Simulation summary

Task: estimate the r2SCAN meta-GGA result for AcB<sub>6</sub> [Pm-3m, no. 221].
Answer: crystallographic density D<sub>x</sub> 6.53 g/cm^3, E<sub>compound</sub> − E<sub>competing</sub> phases -264 meV/atom, cohesive energy (E<sub>coh</sub>) 6.42 eV/atom and electronic DOS g(E<sub>F</sub>) 0.10 per eV per atom

Task: estimate the r2SCAN+rVV10 result for Ag<sub>7</sub>Cd<sub>6</sub> [R-3m, no. 166].
Answer: calculated electronic band gap 0.00 eV

Task: estimate the r2SCAN+rVV10 result for ZnGaAlS<sub>4</sub> [I-4, no. 82].
Answer: heat of formation -1.05 eV/atom

Task: estimate the G₀W₀@r2SCAN result for Cd(C<sub>4</sub>H<sub>4</sub>N<sub>2</sub>)(SCN)<sub>2</sub> [P2<sub>1</sub>/m, no. 11].
Answer: calculated E<sub>g</sub> (G0W0) 5.02 eV

Task: estimate the r2SCAN+rVV10 result for Sr<sub>7</sub>Nb<sub>6</sub>O<sub>21</sub> [R-3, no. 148].
Answer: bulk modulus B<sub>0</sub> 148 GPa

Q: What does r2SCAN meta-GGA give for Zn at an interstitial site in InIr<sub>2</sub>O<sub>6</sub> [P2<sub>1</sub>/m, no. 11] (remark: may include the filling of a band)?
A: The binding energy for single-Zn insertion is 0.64 eV and the voltage for inserting one zinc atom is 0.32 V.

Experiment gives BaNd2CoO5 (Immm) a volume of 14.87 Å³/atom (diffraction).
Q: What does r2SCAN+U give for BaNd2CoO5 [Immm]?
A: The cell volume per atom is 15.0 Å³ per atom.

Q: What does the study of doping limits (r2SCAN, against HSE06's band edges) give for Y2ZrO5 [Pnma]?
A: The p-type Fermi-level pinning energy above the valence-band maximum is 3.67 eV.

Q: What does r2SCAN meta-GGA give for the (131) surface of Ca3VN3 [Cmcm]?
A: The E<sub>surf</sub> is 1.18 J/m².

Task: estimate the r2SCAN+rVV10 result for Ba<sub>4</sub>VN<sub>4</sub> [P-1, no. 2].
Answer: bulk modulus B<sub>0</sub> 37 GPa

Task: estimate the r2SCAN+rVV10 result for Na<sub>3</sub>SnF<sub>7</sub> [Imma, no. 74].
Answer: heat of formation -2.90 eV/atom

Experiment gives Rb2Te (phase not stated) a band gap of 3.3 eV.
Q: What does HSE06 hybrid DFT give for antifluorite Rb2Te [Fm-3m]?
A: The calculated smallest direct gap is 2.85 eV and the calculated band gap with SOC is 2.46 eV.

Q: What does DFT (PBEsol) give for TlCu<sub>4</sub>Se<sub>3</sub> [P4/mmm, no. 123]?
A: The crystallographic density D<sub>x</sub> is 7.79 g/cm^3 and the electronic DOS g(E<sub>F</sub>) is 0.33 per eV per atom.

Q: What does r2SCAN+rVV10 give for Ca<sub>16</sub>Mg<sub>7</sub>WBi<sub>16</sub> [P1, no. 1]?
A: The net spin moment is 0.00 μ_B/atom.

Task: estimate the r2SCAN meta-GGA result for Li<sub>4</sub>Ca<sub>3</sub>Si<sub>2</sub>N<sub>6</sub>(100) surface [C2/m, no. 12].
Answer: E<sub>surf</sub> 1.33 J/m²

Task: estimate the HSE06 hybrid DFT result for BiSc<sub>3</sub>S<sub>6</sub> [C2/c, no. 15].
Answer: calculated smallest direct gap 2.71 eV and calculated band gap with SOC 2.46 eV

Q: What does HSE06 hybrid DFT give for Na<sub>3</sub>WN<sub>3</sub> [Cc, no. 9]?
A: The net spin moment is 0.00 μ_B/atom.

Q: What does PBEsol+U, on the structure from r2SCAN give for Ba2CrNbO6 [P63/mmc]?
A: The electronic dielectric constant is 5.82.

Task: estimate the HSE06 hybrid DFT result for Sr2Sb2O7 [Imma] (remark: or more).
Answer: HSE06 minimum direct CB1–CB2 splitting near the CBM 3 eV

Task: estimate the r2SCAN meta-GGA result for Cu<sub>16</sub>CoMo<sub>7</sub>O<sub>32</sub> [P1, no. 1] (remark: the magnetic order is undecided).
Answer: net spin moment 0.00 μ_B/atom

Q: What does HSE06 hybrid DFT give for Mg<sub>2</sub>InSbN<sub>4</sub> [Pmn2<sub>1</sub>, no. 31]?
A: The calculated smallest direct gap is 2.24 eV.

Task: estimate the r2SCAN+rVV10 result for a neutral S vacancy in Ga2TeS2 [I41md].
Answer: total magnetic moment change ΔM upon vacancy formation 0.00 Bohr magnetons

Q: What does r2SCAN meta-GGA give for Sr23MgNb4O32 [Cm]?
A: The calculated electronic band gap is 0.34 eV.

Q: What does r2SCAN meta-GGA give for CaRu2Ge2 [I4/mmm]?
A: The net spin moment is 0.00 μ_B/atom.